First-principles data

[EAM (force field)] Al4Pt2WTi (Pmm2), (001) plane strained biaxially by -3% (remark: doubtful: it relaxed to a cell whose proportions differ from the given one's by over 8%): atomic volume = 16.2 Å^3/atom
[r2SCAN meta-GGA] Zr3HfY4O14 (R-3m), (0001) plane strained biaxially by -3%: atomic volume = 12.6 Å^3/atom
[r2SCAN meta-GGA] Pd7W (I4/mmm), 4.5 GPa: atomic volume = 14.7 Å^3/atom
[DFT (PBEsol)] WHfAg2O6 (R3): calculated energy band gap = 1.95 eV
[Stillinger-Weber (force field)] CdHg4Se5 (I-4), -4.5% biaxial strain in the (001) plane: atomic volume = 26.9 Å^3/atom
[HSE06 hybrid DFT] Sn5RhU (P4/mmm): E_f = -0.36 eV/atom
[rev-vdW-DF2] MoSe2 (P-6m2), at 4 GPa: hole effective mass m_h* harmonically averaged over directions = 0.959 m₀; vs experimental value: MoSe2 (P63/mmc): hole mass 0.6 m_e (monolayer, 80 K, micro-ARPES)
[r2SCAN meta-GGA] InIr2Y (P6_3/mmc), under uniaxial strain of +3% in the [1-100] direction: mean transverse strain ε_trans = -1.171 %
[r2SCAN+rVV10] Na2GeSSe2 (Cmc2_1): hole effective mass m_h* harmonically averaged over directions = 1.128 m₀
[r2SCAN meta-GGA] pyrite-type silica: atomic volume = 7.3 Å^3/atom; vs experimental value: SiO2 (P3121): volume 12.58 Å³/atom (diffraction)
[DFT (PBEsol)] AuUCsTe3 (Cmcm): maximum first-shell Au–neighbour separation r_max = 2.765 Å
[DFT-LDA] RuV7 (I4/mmm): density of states N(E) averaged over approximately E_F ± 0.2 eV = 1.040 states/eV per atom
[rVV10] VHfS2Se2 (P-3m1): E_f = -1.15 eV/atom
[MACE-MPA-0 (machine-learned potential)] Rb2KAu3Sb2 (R-3m): E_f = -0.46 eV/atom
[r2SCAN+rVV10] Pb2Se3 (R-3c), (0001) plane strained biaxially by -0.5%: lattice constant a = 7.272 Å, unit cell dimension c = 19.87 Å, mass per unit volume = 7.130 g/cm^3, ⟨d_NN⟩ = 2.865 Å, shortest Se–neighbor distance in the first coordination shell = 2.865 Å, maximum first-shell Se–neighbour separation r_max = 2.972 Å
[AK13] Cu2InAlSe4 (Ama2): calculated energy band gap = 0.00 eV